Formula & Symmetry & Case & Functional & Remark & Result & experiment \\
\hline
β-ZnP2 & P21/c & Pd substituting for P (site 1 of 4), 1 in 32 & r²SCAN+rVV10 & - & calculated widest DOS gap near the Fermi level E$_F$ 0.253 eV; calculated energy separation between the highest filled and lowest empty states 0.253 eV & undoped ZnP2 (beta, monoclinic, P21/c): band gap 1.6 eV (exciton optical spectroscopy) \\
ordered In$_{0.875}$Ga$_{0.125}$P & #8 & Ge substituting for P (site 5 of 8), substituted fraction x = 1/16 & r²SCAN & - & calculated widest DOS gap near the Fermi level E$_F$ 0.664 eV; calculated energy separation between the highest filled and lowest empty states 0.000 eV & - \\
niobium tungsten rhenium selenide (NbW2ReSe8) & Imm2 & neutral antisite Re on the Se sublattice (site 1 of 4), 24 atoms/cell & OFR2 & - & calculated widest DOS gap near the Fermi level E$_F$ 0.257 eV; calculated energy separation between the highest filled and lowest empty states 0.257 eV & - \\
Ruddlesden-Popper Ba2SnO4 & I4/mmm & Cu substituting for Sn, 1 in 5 & PBEsol0 & - & calculated widest DOS gap near the Fermi level E$_F$ 2.739 eV; calculated energy separation between the highest filled and lowest empty states 2.220 eV; total magnetic moment per cell 1 μB; maximum spin magnetic moment on a single atom 0.555 μB & - \\
In$_2$GaAlO$_6$ & #1 & - & PBE0@PBE & - & calculated widest DOS gap near the Fermi level E$_F$ 4.116 eV; calculated energy separation between the highest filled and lowest empty states 4.116 eV & - \\
scheelite-type SrMoO$_4$ & - & Mg substituting for Mo, substituted fraction x = 1/4 & HSE & doubtful & calculated widest DOS gap near the Fermi level E$_F$ 2.971 eV & - \\
CdMnBr4 & R-3m & - & DFT-LDA & - & calculated widest DOS gap near the Fermi level E$_F$ 1.559 eV; calculated energy separation between the highest filled and lowest empty states 1.559 eV & - \\
KLiRhF$_6$ & #149 & neutral H interstitial, 27 atoms/cell & HSE & - & calculated widest DOS gap near the Fermi level E$_F$ 2.224 eV; calculated energy separation between the highest filled and lowest empty states 0.101 eV; total magnetic moment per cell 2 μB; maximum spin magnetic moment on a single atom 0.685 μB & - \\
SrNi$_2$ZnF$_8$ & #65 & H substituting for F (next to 2 Ni and 1 Zn), substituted fraction x = 1/32 & r²SCAN & doubtful: two programs disagree under PBEsol & calculated widest DOS gap near the Fermi level E$_F$ 2.297 eV; calculated energy separation between the highest filled and lowest empty states 2.297 eV & - \\
Cd$_3$ZnS$_2$Se$_2$ & #35 & neutral Cd vacancy defect (site 1 of 2), 32 atoms/cell & GGA-PBEsol & - & calculated widest DOS gap near the Fermi level E$_F$ 0.968 eV; calculated energy separation between the highest filled and lowest empty states 0.000 eV & - \\
Mg$_2$CdZn$_5$O$_8$ & #156 & neutral Zn vacancy defect (site 1 of 5), 64 atoms/cell & DD-r²SCANH & doubtful & calculated widest DOS gap near the Fermi level E$_F$ 1.617 eV & - \\
Sc$_4$Cu$_4$PO$_7$ & #164 & pair in the far arrangement & WC & doubtful: the moment doesn't fit the electron count, so bands are partly filled on this k-mesh & calculated widest DOS gap near the Fermi level E$_F$ 1.060 eV; calculated energy separation between the highest filled and lowest empty states 0.000 eV & - \\